Calculated properties

Calculations on cubic trilithium nitride in Pm-3m (uniaxial strain ε = -2% along [001]) with TPSS yield a theoretical bandgap of 0.8 eV. In the lab, unstrained Li3N (hexagonal alpha-Li3N, P6/mmm) shows a band gap of 2.18 eV (single crystal, optical measurement).
With r2SCAN+D3(BJ), we obtain for monoclinic Sc3In3Al2N8 in P2/m a theoretical bandgap of 2.4 eV.
Calculations on zinc-blende ZnS in F-43m (-2% uniaxial strain along [001]) with r2SCANh yield a theoretical bandgap of 3.3 eV. In the lab, unstrained ZnS (zincblende, F-43m) shows a band gap of 3.66 eV (300 K, direct).
With r2SCANh, we obtain for orthorhombic K5H4I in Immm a theoretical bandgap of 4.5 eV.
With HISS, we obtain for hexagonal PtPd5 in P-6m2 (cell parameters taken from PtAg5) a theoretical bandgap of 0.0 eV.
Calculations on cubic potassium hexaiodotellurate(IV) in Fm-3m with DFT (r2SCAN) yield a theoretical bandgap of 1.5 eV. In experiments on K2TeI6 (P21/c), the optical gap is 1.38 eV (optical).
Calculations on monoclinic NbAu in P2_1/m with optB88-vdW yield a theoretical bandgap of 0.0 eV.
With optB88-vdW, we obtain for rhombohedral MgCdZnS3 in R3m (+2% strain along the [11-20] axis, no transverse cell relaxation) a theoretical bandgap of 1.6 eV.
With hybrid DFT (HSE06), we obtain for L10 NiFe (uniaxial strain ε = +1.5% along [100]) a theoretical bandgap of 0.0 eV.
Calculations on cubic NbTa2 in Fd-3m (cell parameters taken from ZrTa2) with hybrid DFT (HSE06) yield a theoretical bandgap of 0.0 eV.
Calculations on trigonal LaMnAsO6 in P312 with hybrid DFT (HSE06) yield a theoretical bandgap of 4.1 eV.
Calculations on In3AlSb4 in P3m1 with DFT (r2SCAN) yield a theoretical bandgap of 0.4 eV.
With DD-RSH-CAM, we obtain for tetragonal Al3BP4 in P-4m2 a theoretical bandgap of 1.9 eV.
Calculations on trigonal TlNaAg2Se2 in P-3m1 (cell parameters taken from KNaAg2Se2) with DFT (r2SCAN) yield a theoretical bandgap of 0.2 eV.
Calculations on monoclinic HgZn3Te3S in Cm with hybrid DFT (HSE06) yield a theoretical bandgap of 1.1 eV.
With AM05, we obtain for cubic BaSrRhNiO6 in F-43m a theoretical bandgap of 0.0 eV.
With hybrid DFT (HSE06), we obtain for orthorhombic PtAu5 in Cmmm (-2.4% biaxial strain parallel to (100)) a theoretical bandgap of 0.0 eV.
Calculations on tetragonal YAu5As in P4/mmm (cell parameters taken from YPt5As) with HISS yield a theoretical bandgap of 0.0 eV.
With DD-r2SCANH, we obtain for trigonal RaMgBiH in P3m1 a theoretical bandgap of 2.4 eV.
With TPSS, we obtain for cubic Cs2KAlCl6 in Fm-3m a theoretical bandgap of 5.0 eV.
With hybrid DFT (HSE06), we obtain for cubic cesium hexaiodotellurate(IV) in Fm-3m a theoretical bandgap of 2.1 eV. In the lab, it shows a band gap of 1.5 eV (powder, 300 K, UV-vis absorption).
With GW (G0W0 from PBEsol), we obtain for Mg3HgTe4 in Pm (on the lattice of Cd3HgTe4) a theoretical bandgap of 1.8 eV.
With hybrid DFT (HSE06), we obtain for hexagonal tungsten diarsenide in P6_422 a theoretical bandgap of 0.0 eV.
Calculations on monoclinic CdZn3S3Te in Cm with revPBE0 yield a theoretical bandgap of 1.9 eV.
Calculations on triclinic PbAg2SiS3Se in P1 with HISS yield a theoretical bandgap of 2.6 eV.
Calculations on rhombohedral Al4PAs2Sb in R3m (uniaxial strain ε = +2% along [0001]) with SOGGA yield a theoretical bandgap of 0.2 eV.
Calculations on RbK2H2F in I4/mmm (+1.5% biaxial strain in the (001) plane, other dimensions held) with hybrid DFT (HSE06) yield a theoretical bandgap of 4.8 eV.
With hybrid DFT (HSE06), we obtain for BaNiF6 in R-3m (-1% uniaxial strain along [1-100]) a theoretical bandgap of 3.9 eV.
Calculations on trigonal CsRbZn2As2 in P-3m1 with DFT (r2SCAN) yield a theoretical bandgap of 0.7 eV.
With PBEsol+SOC, we obtain for tetragonal Y3Co2Pd in P4/mmm a theoretical bandgap of 0.0 eV.
Calculations on cubic CaMgSn in F-43m with hybrid DFT (HSE06) yield a theoretical bandgap of 1.0 eV.
Calculations on wurtzite SiGe (under 1 GPa) with r2SCANh yield a theoretical bandgap of 1.1 eV. When Si0.5Ge0.5 (alloy, amorphous) is measured, the optical gap is 1.45 eV (film, hydrogenated a-Si,Ge:H, about 50 at.% Ge, glow discharge, Tauc plot).